Calculated properties

We ran MACE-MPA-0 (machine-learned potential) on trigonal Al₂Tl₂TeSe₃ (space group P3m1) (remark: without LO-TO splitting) and found that its highest phonon wavenumber at q = 0 (without LO–TO splitting) is 307 1/cm.
When Mg2GeSe4 (space group Fd-3m) (at 1.5 GPa) is calculated with DFT-PBEsol (remark: without LO-TO splitting), the highest phonon wavenumber at q = 0 (without LO–TO splitting) is 318 1/cm.
We ran DFT-PBEsol on rhombohedral Cd₅SSe₃Te (space group R3m) (at 4 GPa) (remark: without LO-TO splitting) and found that its highest phonon wavenumber at q = 0 (without LO–TO splitting) is 297 1/cm.
We ran Vashishta (force field) on wurtzite InP (space group P6₃mc) (-2.4% [112̄0] uniaxial strain, lateral dimensions fixed) (remark: without LO-TO splitting) and found that its highest phonon wavenumber at q = 0 (without LO–TO splitting) is 368 1/cm. When unstrained InP (zinc blende, F-43m) is measured, the highest zone-centre phonon is 305 cm⁻¹ (single crystal, 300 K, Raman scattering).
We ran PET-OMAD-S (machine-learned potential) on tetragonal TiTa₂Ru₃ (space group P4/mmm) (remark: without LO-TO splitting) and found that its highest phonon wavenumber at q = 0 (without LO–TO splitting) is 277 1/cm.
We ran PET-OMAD-S (machine-learned potential) on rhombohedral KInS₂ (space group R3m) (remark: without LO-TO splitting) and found that its highest phonon wavenumber at q = 0 (without LO–TO splitting) is 277 1/cm.
We ran rVV10 on FeSi-type RuSi (space group P213) (+1.5% uniaxial strain along [001]) (remark: without LO-TO splitting) and found that its highest phonon wavenumber at q = 0 (without LO–TO splitting) is 425 1/cm.
We ran SevenNet-l3i5 (machine-learned potential) on orthorhombic RbNbSe₃ (space group Cmc2₁) (remark: without LO-TO splitting) and found that its highest phonon wavenumber at q = 0 (without LO–TO splitting) is 297 1/cm.